PET-OMAD-S (machine-learned potential) run on monoclinic Al₅As₅GaP [No. 6] finished: mean atomic volume = 22.4 Å³/atom
DFT (PBE) run on tetragonal AgPt intermetallic [No. 123] finished: directionally averaged bare plasma frequency = 6.662 eV, ab-plane unscreened plasma frequency = 7.442 eV, Drude plasma energy ħω_p along the c axis = 4.729 eV, ρ × λ (directional average) = 8.794 10⁻¹⁶ Ω m², basal-plane resistivity scaling figure of merit (ρ0λ) = 7.029 10⁻¹⁶ Ω m², product of resistivity and electron mean free path along the c direction = 17.68 10⁻¹⁶ Ω m²
DFT (LDA) run on GeSiP2 [Cm], (010) surface, 3.5 Å film finished: VBM depth below vacuum = 5.07 eV
r2SCAN+D3(BJ) run on cuprite (Cu₂O), neutral vacant O site, 24-atom cell, O-rich finished: E_f = 2.43 eV
DFT (r2SCAN) run on GeCrTe3, neutral Cr vacancy in a sheet, 30-atom cell, from the pure elements finished: E_f = 3.01 eV
hybrid DFT (HSE06) run on SrGe2 [P-3m1], (11-20) surface, 4.1 Å film finished: VBM depth below vacuum = 3.85 eV
SevenNet-l3i5 (machine-learned potential) run on NiAs-type MgTe [P63/mmc] finished: mean atomic volume = 26.7 Å³/atom; vs observed: MgTe (P63mc): volume 32.42 Å³/atom (diffraction)
DFT (PBE) run on HfTiSi4 [Amm2], (010) surface, 3.6 Å film finished: work function φ = 4.52 eV
DFT (PBE) run on FeNiAs4 [R-3m], Ge substituting for As (4-fold site), 1 in 16 (remark: doubtful: it includes the strain energy of another functional's geometry) finished: substitution energy E_sub = -0.01 eV
PBE+D3(BJ) run on rhombohedral GaInSSe [No. 160], nanosheet, 4 layers (remark: doubtful) finished: VBM depth below vacuum = 4.49 eV
HSE06@PBE run on monoclinic AgPS₃ (110) surface [No. 12], 11.3 Å film finished: calculated band gap = 2.66 eV
DFT (r2SCAN) run on cubic ordered Al₀.₂₅Ga₀.₇₅P [No. 215], Si incorporated on the Ga sublattice, 1 in 12 finished: substitution energy E_sub = 1.73 eV
SevenNet-0 (machine-learned potential) run on orthorhombic Cu₂O₈SSe [No. 38] finished: mean atomic volume = 12.1 Å³/atom
DFT (LDA) run on orthorhombic ordered Sc₀.₅In₀.₅N (010) surface [No. 59], 6.8 Å film finished: EA = 3.03 eV
DFT (PBEsol) run on tetragonal barium scandium oxide Ba₃Sc₂O₆ [No. 139] finished: mean atomic volume = 16.3 Å³/atom
DFT (PBE) run on magnesium oxide MgO, slab cut parallel to the (001) plane, about 8 Å thick finished: calculated Eg (direct) = 3.760 eV
DFT (LDA) run on trigonal Cd₃S₂Se [No. 156], Cl incorporated on the Se sublattice (site 2 of 2), 25% Cl (remark: doubtful) finished: total spin magnetic moment of the cell = 0.146 μB, largest atomic spin magnetic moment = 0.087 μB
rVV10 run on MoO₃-II, nanosheet, 3 layers finished: VBM depth below vacuum = 8.55 eV; vs observed: MoO3 (Pnma): ionisation energy 9.5 eV
MACE-MPA-0 (machine-learned potential) run on tetragonal Cl₃PY₂ [No. 123] finished: mean atomic volume = 27.8 Å³/atom
DFT (PBEsol) run on triclinic TaCuAl₁₀ intermetallic [No. 2], neutral vacant Al site (next to 10 Al, 1 Cu and 1 Ta), 36-atom cell finished: average outward movement of the atoms coordinating the defect site = -0.060 Å, largest host-atom relaxation distance = 0.253 Å
SevenNet-0 (machine-learned potential) run on trigonal Pb₃S₂Se [No. 164] finished: C44 = 34.01 GPa, ν (Hill average) = 0.300, isotropic aggregate VP = 3.168 km s⁻¹, transverse acoustic velocity vT in polycrystalline form = 1.694 km s⁻¹, θD from elastic constants = 185.3 K
DFT (PBEsol) run on rhombohedral MgN₂Si (112̄0) surface [No. 160], 7.7 Å film finished: mean nearest-neighbour distance = 1.771 Å, extent of the slab's atomic coordinates along the surface normal = 6.750 Å, shortest interatomic contact = 1.629 Å
DFT (PBEsol) run on rutile MoO₂ (001) surface, 4.0 Å film finished: work function φ = 3.27 eV; vs observed: MoO2 (P21/c): work function 5.9 eV (photoemission spectroscopy)
DFT (PBEsol) run on Zr2NbCN2 [Imm2], (010) surface, 6.8 Å film finished: work function φ = 2.87 eV
DFT (PBE) run on triclinic C₃GeSi₁₆ [No. 1] finished: ρ = 2.718 g/cm3, mean nearest-neighbour distance = 2.117 Å, unit-cell parameter a = 6.319 Å, b-axis lattice constant = 7.270 Å, c-axis length = 8.125 Å, mean Ge–neighbor distance (4 nearest neighbors) = 2.365 Å
DFT (PBE) run on orthorhombic CdMg₂Se₂Te₂Zn [No. 35] finished: mh* (harmonic average over directions) = 0.315 m₀, shear modulus (VRH average) = 15.78 GPa, Hill Young's modulus EH = 41.98 GPa, maximum zone-centre vibrational frequency of the computational cell = 265.9 cm^-1, mixing enthalpy with respect to Cmm2 CdZn₃Se₂Te₂ and Cmm2 CdMg₃Se₂Te₂ = 5.149 meV per atom, ν (Hill average) = 0.330
PBE+D3(BJ) run on TiSSe [P-3m1] finished: formation energy from the elements = -1.13 eV per atom
PET-OMat-S (machine-learned potential) run on orthorhombic GeNiPtSi [No. 31] finished: bulk modulus B0 = 147 GPa
DFT (PBEsol) run on Fe3Ni [Cmmm], (010) surface, 3.9 Å film finished: surface energy σ = 2.60 J m⁻²
DFT (PBEsol) run on PdTe2 [P-3m1], (10-10) surface, 14.0 Å film finished: density of electronic states g(E) within roughly 0.2 eV on either side of the Fermi level = 0.373 states/eV per atom
vdW-DF-cx run on tetragonal AlAs₃In₄P₂ (100) surface [No. 119], 8.4 Å film finished: EA = 3.88 eV
HSE06@PBE run on orthorhombic AlAs₂Ga₂P (010) surface [No. 44], 6.0 Å film finished: calculated Eg (direct) = 1.436 eV